Computed values

Crystal	Space group	Case	Method	Remark	Result	experiment
orthorhombic Ca3LaNP2	Immm	-	WC	doubtful: it includes the strain energy of another functional's geometry	enthalpy of formation -1.2 eV/atom	-
trigonal Ga7AlTe3Se5	P3m1	external pressure of 4 GPa	r2SCAN+D3(BJ)	-	average volume per atom 24 Å³/atom	-
tetragonal ScPt2Zn2	P4/mmm	-	DFT-r2SCAN	-	average DOS within approximately ±0.2 eV of the Fermi level 0.534 states/eV per atom	-
ScFeAl2	Cmcm	spins ferromagnetic	DFT-r2SCAN	doubtful: it includes the strain energy of another functional's geometry	enthalpy of formation -0.3 eV/atom	-
trigonal Au7Ni2	P-31m	-	DFT-PBEsol	-	lowest q = 0 optical phonon frequency ν_opt (minus sign if imaginary) 51.21 cm^-1	-
Ti2FeAuCo2Al2	P-4m2	-	PBEsol+SOC	not the ground state	magnetization M 0.1 μB/atom	-
tetragonal Ir3Pt2Al5	P4/mmm	biaxial ε_∥ = -1%, (001) plane	DFT-PBEsol	-	average DOS within approximately ±0.2 eV of the Fermi level 0.248 states/eV per atom; elastic strain energy 2.396 meV atom⁻¹; mean in-plane stress (negative in compression) -2.712 GPa	-
BiS2	C2/m	-0.8% uniaxial strain along [001]	evGW0@r2SCAN	-	computed band gap E_g 1.6 eV	BiS2 (monoclinic high-pressure phase, C2/m): band gap = 1.1 eV (powder, UV-Vis-NIR spectroscopy)
orthorhombic Cu4Ge2Se3S3	Pmm2	Pmm2 site ordering, fraction of unlike pairs = 56%	PET-OMAD-S (machine-learned potential)	-	average volume per atom 19 Å³/atom	-
Be2Si2P3Bi	C2	-	DFT (LDA)	doubtful: the gap is so narrow that the bands may be inverted	directional harmonic mean hole mass ⟨1/m_h*⟩⁻¹ 0.309 m_e	-
trigonal Hf3Mo2Se9Te	P3m1	-	rVV10	-	average volume per atom 24 Å³/atom	-
tetragonal Mn3FeAl4	P4/mmm	-	DFT-r2SCAN	-	average DOS within approximately ±0.2 eV of the Fermi level 0.581 states/eV per atom; electron spin polarization in an energy window around E_F -41.93 %; maximum local spin moment 2.595 μB	-
tetragonal Ti2CrN3	I4/mmm	biaxial ε_∥ = -2.25%, (001) plane	DFT-HSE06	-	computed band gap E_g 0.0 eV	-
6H-zinc sulfide	-	biaxial ε_∥ = +2%, (10-10) plane	Stillinger-Weber (force field)	-	elastic strain energy 4.462 meV atom⁻¹; mean in-plane stress (negative in compression) 1.804 GPa	-
Bi2Sb2Se3	R-3m	-	PET-OMAD-S+D3(BJ) (machine-learned potential)	-	arithmetic mean of the Voigt and Reuss shear moduli 19.53 GPa; modulus of elasticity (Hill average) 51.28 GPa; stiffness matrix element C11 73.52 GPa; stiffness matrix element C12 27.48 GPa; stiffness matrix element C13 38.95 GPa; stiffness matrix element C33 54.05 GPa	-
monoclinic Nb2MoTe6	C2/m	biaxial ε_∥ = +1%, (100) plane	rev-vdW-DF2	doubtful	average DOS within approximately ±0.2 eV of the Fermi level 0.357 states/eV per atom	-